α-Li3N by r2SCAN -> effective mass of conduction electrons within the a–b plane 0.38 m₀, electron effective mass along [001] 0.33 m₀
CaPd2PtB [P4mm] by r2SCAN -> calcium 3d density of states at the Fermi energy per eV per calcium atom 0.13, palladium 4d density of states at the Fermi energy per eV per palladium atom 0.15, platinum 5d density of states at the Fermi energy per eV per platinum atom 0.20, boron 2p density of states at the Fermi energy per eV per boron atom 0.32
Ti3Nb3Ge2 [R32] by r2SCAN -> EFG tensor eigenvalue Vzz for Ti -0.77 ×10²¹ V/m², quadrupole asymmetry parameter for titanium 0.54, absolute value of eQV_zz/h at the titanium nucleus 4.61 MHz, highest zero-field quadrupole resonance frequency of the Ti nuclei 0.958 MHz, EFG tensor eigenvalue Vzz for Nb 11.5 ×10²¹ V/m², quadrupole asymmetry parameter for niobium 0.06
Sc3FeGa3Sn2 [P-62m] by r2SCAN -> elastic constant C11 129 GPa, elastic constant C12 55.8 GPa, elastic constant C13 47.4 GPa, elastic constant C33 165 GPa, elastic constant C44 63.7 GPa
V3Mn5 [Cmmm] by r2SCAN -> shear modulus 80.9 GPa, modulus of elasticity 188 GPa, Poisson ratio 0.16, density 6.41 g cm⁻³, bulk modulus under hydrostatic loading 93.0 GPa, universal anisotropy factor AU 0.14
MgIn2GaSn2 [Ibam] by r2SCAN -> NN Ga–Sn separation 2.88 Å, NN In–Sn separation 2.98 Å, NN Mg–Sn separation 3.02 Å
Ca2Sc2CBi2 [I4/mmm] by r2SCAN -> plasma frequency 0.78 eV, Fermi-surface rms average of vF 4.70 ×10⁵ m/s, product of electrical resistivity ρ and carrier mean free path λ 412 ×10⁻¹⁶ Ω m², min. plasma freq. 0.54 eV, largest principal plasma frequency 0.87 eV, ρ × λ (best axis) 326 ×10⁻¹⁶ Ω m²
KLiPuCl5 [C2/c] by r2SCAN+rVV10 -> volume magnetization μ0M 0.25 T
antiperovskite Mn3ZnN [Pm-3m] by r2SCAN -> elastic constant C11 238 GPa, elastic constant C12 78.9 GPa, elastic constant C44 78.6 GPa
V2Ru3Pt3 [Pmmm] by r2SCAN -> NN V–Ru separation 2.64 Å, NN Ru–Pt separation 2.67 Å, shortest Pt–Pt distance 2.69 Å
YPt3Si [P4mm] by r2SCAN -> mean Y Bader volume 14.4 Å³, mean Pt Bader volume 21.9 Å³, mean Si Bader volume 8.4 Å³
FeCo6Ga [P-6m2] by r2SCAN -> calculated VBM–CBM gap 0.00 eV
Na2MgZnBi2 [Ibam] by r2SCAN+rVV10 -> mean Na Bader volume 10.9 Å³, mean Mg Bader volume 7.7 Å³, mean Zn Bader volume 19.7 Å³, mean Bi Bader volume 55.8 Å³
Gd2Si2O7 [P21/c] by r2SCAN shifted to the HSE06 gap -> static refractive index n(0) 1.74, electronic contribution to the dielectric constant 3.02, refractive index n (λ = 589 nm) 1.76, Δn (long-wavelength limit) 0.052, refractive-index anisotropy at 589 nm 0.054, νd 64
Sr(BF4)Br [Pmn21] by r2SCAN -> calculated VBM–CBM gap 5.54 eV
BaSrMg [Pnma] by r2SCAN -> atomic volume 46.8 Å3/atom
double perovskite NaLa2TaO6 by r2SCAN -> electron effective mass along [010] 1.9 m₀, electron mass 23° off the [101] direction 4.4 m₀, electron mass 12° off the [10−1] direction 11 m₀
NH4Li(NH3)4PNH2S3·NH3 [P-1] by r2SCAN+rVV10 -> atomic volume 9.4 Å3/atom; vs observed: volume = 9.97 Å³/atom (diffraction)
CrZr2S4 [C2/m] by r2SCAN -> elastic constant C44 39.2 GPa, elastic constant C55 40.0 GPa, elastic constant C66 51.0 GPa, elastic constant C15 -5.6 GPa, elastic constant C25 -6.3 GPa, elastic constant C35 -5.4 GPa
LaRh2B2 [I4/mmm] by r2SCAN -> density of states at the Fermi energy 0.30 per eV per atom
YNi2RuGa4 [R-3m] by r2SCAN -> Y 4d orbital occupancy per atom 2.1, centre of gravity of the occupied Y 4d states with respect to the Fermi energy -2.17 eV, Ni 3d orbital occupancy per atom 8.9, centre of gravity of the occupied Ni 3d states with respect to the Fermi energy -2.11 eV, Ru 4d orbital occupancy per atom 7.6, centre of gravity of the occupied Ru 4d states with respect to the Fermi energy -2.63 eV
Rb4ThMo4O16 [C2/c] by r2SCAN -> atomic volume 17.9 Å3/atom; vs observed: volume = 17.84 Å³/atom (293 K, diffraction)
Ba2La2Mn4O11 [Cmmm] by r2SCAN+U -> electron effective mass m* 0.64 m₀
Cs2TcBr4Cl2 [C2/m] by r2SCAN+rVV10 -> atomic volume 31.8 Å3/atom